Calculated properties

When NiAg4O (I4/mmm) is calculated with DFT-r2SCAN, the computed band gap is 0.00 eV.
When HgZn2Se3 (Cc) is calculated with DFT-HSE06, the computed smallest direct gap is 1.43 eV.
We ran HSE06+D3 on Y2Mg2NiCuBi4 (R3m) and found that its volumetric mass density is 8.36 g/cc and its energy relative to competing phases is 16 meV/atom.
We ran r²SCAN (on a learned potential's structures, which DFT didn't relax again where its forces were small, with any size correction from that potential's own relaxations) on AgF (P6_3/mmc) (ion: F, by: vacancy, directions: 3) and found that its 3D F vacancy migration barrier is 0.66 eV.
We ran DFT-r2SCAN on the Sc2Ti5Al13 (100) surface (P4/mmm) and found that its specific surface energy is 1.55 J/m2.
We ran DFT-HSE06 on Sr19SiO20 (P21) and found that its computed band gap is 2.26 eV.
When Zn8TeSe4S3 (P3m1) is calculated with DFT-r2SCAN, the bulk modulus B_0 is 66 GPa.
When TiV2ReHg2 (P4/nmm) is calculated with DFT-r2SCAN, the volumetric mass density is 11.71 g/cc, the energy relative to competing phases is 94 meV/atom, the E_coh per atom is 3.89 eV per atom and the density of states at the Fermi level is 0.69 per eV per atom.
We ran the study of a defect (r²SCAN+rVV10, against HSE06's band edges) on As on Se's site in Ag2In2Se3S (C2) and found that its E_f(defect) at E_F = (E_V + E_C)/2 for the most favorable chemical potentials is 1.17 eV.
We ran r²SCAN+rVV10 on MgAl2GeSb4 (I-42m) and found that its volumetric mass density is 4.41 g/cc, its energy relative to competing phases is 52 meV/atom and its E_coh per atom is 3.24 eV per atom.
When Li31MnPO7Cl16 (P4mm) is calculated with DFT-r2SCAN, the volume per atom is 14.2 Å³/atom.
When Ti2CBi (P63/mmc) is calculated with r²SCAN+rVV10, the net magnetization is 0.00 μB/atom.
When Mg2Cd2Te3Se (C2) is calculated with r²SCAN+rVV10, the net magnetization is 0.00 μB/atom.
When MgSO4 (Pnma) is calculated with PBE0, the ΔH_f is -2.04 eV per atom. As measured, it has a formation enthalpy of -1290 kJ/mol (powder, 298.15 K, HCl solution calorimetry by Ko and Daut).
We ran r²SCANh on PdIn14Ge6S28 (P1) and found that its volume per atom is 23.4 Å³/atom.
We ran r²SCAN+rVV10 on Be2HfZrTe2 (Amm2) and found that its exfoliation energy is 26.1 meV/Å^2.